| Crystal | Space group | System | Theory | Result | experiment |
|---|---|---|---|---|---|
| chalcopyrite MgP2Si | - | - | GAM | calculated E_g (direct) 1.843 eV | band gap 2.34 eV (chalcopyrite, UV-vis-NIR transmittance) |
| tetragonal BaCa2FGaO4 | I4/mcm, No. 140 | -2% biaxial strain in the (001) plane | HSE06 | calculated E_g (direct) 6.192 eV; E(ε) − E(0) 8.155 meV per atom; ⟨σ_∥⟩ (tension positive) -4.632 GPa | - |
| trigonal Br2ClRb3 | P-3m1, No. 164 | - | GW (G₀W₀@HSE06) | calculated E_g (direct) 7.459 eV | - |
| orthorhombic InS6Y3 | Cmc21, No. 36 | -1.5% uniaxial strain along [100] | HSE06 | calculated E_g (direct) 3.140 eV; E(ε) − E(0) 2.081 meV per atom; uniaxial stress (+ tensile, − compressive) -1.822 GPa | - |
| Cs2AgBiCl6 double perovskite | Fm-3m | - | GW (G₀W₀@HSE06) | calculated E_g (direct) 4.665 eV | - |
| rhombohedral AsGaNi2O6 | R3, No. 146 | on the lattice of SbNi2GaO6 | GW (G₀W₀@r²SCAN) | calculated E_g (direct) 2.016 eV | - |
| β-BeO | - | +1% biaxial strain in the (100) plane | DD-RSH-CAM | calculated E_g (direct) 11.29 eV; median optical transition energy 18.59 eV | unstrained BeO (wurtzite, P63mc): band gap 10.6 eV |
| monoclinic GeSi5 | P2/c, No. 13 | - | TPSS | calculated E_g (direct) 0.588 eV | - |
| Cs2LuScSe4 | R-3m | - | HSE06 | calculated E_g (direct) 3.142 eV; VRH shear modulus G 24.40 GPa; polycrystalline Young's modulus (Hill) 60.69 GPa; C11 72.69 GPa; C12 20.78 GPa; C13 21.69 GPa | - |
| YAlO3 | Pnma | +1% biaxial strain in the (001) plane, other dimensions held | HSE06 | calculated E_g (direct) 7.490 eV; E(ε) − E(0) 2.681 meV per atom; ⟨σ_∥⟩ (tension positive) 4.562 GPa | - |
| Bi4GeSe8Sn | - | ultrathin sheet | HSE06+D3(BJ) | calculated E_g (direct) 0.517 eV | - |
| orthorhombic F3NS | Pnma, No. 62 | at 6 GPa | LDA | calculated E_g (direct) 3.631 eV | - |
| Rb2SnBr2I2 | I4/mmm | on the lattice of Rb2GeBr2I2 | HSE06 | calculated E_g (direct) 1.069 eV; hole effective mass m_h* harmonically averaged over directions 0.096 mₑ; VRH shear modulus G 6.87 GPa; polycrystalline Young's modulus (Hill) 18.69 GPa; C11 59.61 GPa; C12 10.40 GPa | - |
| orthorhombic Lu2S3 | Pnma, No. 62 | - | HSEsol | calculated E_g (direct) 1.423 eV | - |
| triclinic C10H6S2 | P-1, No. 2 | at 1.5 GPa | evGW0@r²SCAN | calculated E_g (direct) 4.364 eV | - |
| epsilon-InSe | P-6m2 | +3.6% uniaxial strain along [11-20] | evGW0@r²SCAN | calculated E_g (direct) 1.138 eV | unstrained InSe (P-6m2): band gap 1.31 eV (4 K, near-band-edge photoluminescence peak) |
| Ga3Al4P6As | R3m | +1.2% biaxial strain in the (0001) plane | evGW0@PBEsol | calculated E_g (direct) 2.387 eV | - |
| monoclinic Ca2S2SeTe | Pm, No. 6 | on the lattice of Ba2TeSeS2 | rev-vdW-DF2 | calculated E_g (direct) 1.059 eV | - |
| orthorhombic BaSi2 | Pnma | at 6 GPa | sX-LDA | calculated E_g (direct) 0.873 eV | BaSi2 (Pnma): smallest direct gap 1.39 eV (film, 500 nm, 295 K, direct absorption edge from photocurrent spectrum) |
| Pb7S2Se2Te3 | R-3m | - | HSE06 | calculated E_g (direct) 0.964 eV | - |
| trigonal Cd2PbS3 | P-3m1, No. 164 | on the lattice of Mg2PbS3 | HSE06 | calculated E_g (direct) 2.255 eV | - |
| triclinic C6H14P4O4Te2 | P-1, No. 2 | +2.4% biaxial strain in the (001) plane | DD-r²SCANH | calculated E_g (direct) 1.858 eV | - |
| monoclinic Br4C6O6Ru2 | C2/m, No. 12 | - | GAM | calculated E_g (direct) 2.261 eV | - |
| 36H-SiC | P3m1 | - | DD-RSH-CAM | calculated E_g (direct) 4.143 eV | SiC (3C, F-43m): smallest direct gap 6.0 eV (298 K) |